DFT results

compound & symmetry & system & method & result & lab value \\
\hline
TlMoBr4 & P21/c & - & r2SCAN & density 5.43 g cm⁻³; E_hull (compound itself excluded from the hull) 13 meV per atom; cohesive energy of the solid 3.03 eV/atom & - \\
BePdSe2 & P42/mmc & (114)-oriented surface & r2SCAN & γ_surf 0.68 J/m2 & - \\
inverse Heusler Fe2CoSi & F-43m & - & r2SCAN & largest site-resolved magnetic moment 2.81 μ_B; μ_0M_s 1.42 T; absolute DOS spin polarization at EF 15 %; magnetic energy difference ΔE = E_other − EFM (lowest-energy other order) 127 meV per magnetic atom & saturation moment per atom = 1.22 μB (polycrystal, 5 K, SQUID magnetometry at 5 T) \\
MnFeRu2Ga2 & P-3m1 & - & r2SCAN & formation energy per atom -0.24 eV/atom & - \\
AgInTe2 & I-42d & - & r2SCAN+rVV10 & density 5.93 g cm⁻³; E_hull (compound itself excluded from the hull) -20 meV per atom; cohesive energy of the solid 3.03 eV/atom & density = 6.12 g/cm³ (chalcopyrite, X-ray), cohesive energy = 2.68 eV per atom (mass spectrometry) \\
Re2Os & P63/mmc & - & r2SCAN+rVV10 & volume 14.4 Å³/atom & - \\
pyrochlore cadmium pyroniobate & - & - & HSE06 & net magnetic moment μ 0.00 Bohr magnetons per atom & - \\
KB3S5 & C2 & gap: HSE06, wavelength: 589, thickness: 500 & r2SCAN with independent particles and HSE06's gap, at 589 nm & real part of the refractive index at 589 nm (provided the direct gap exceeds the photon energy) 2.19; birefringence at 589 nm (if below the direct band gap) 0.501 & - \\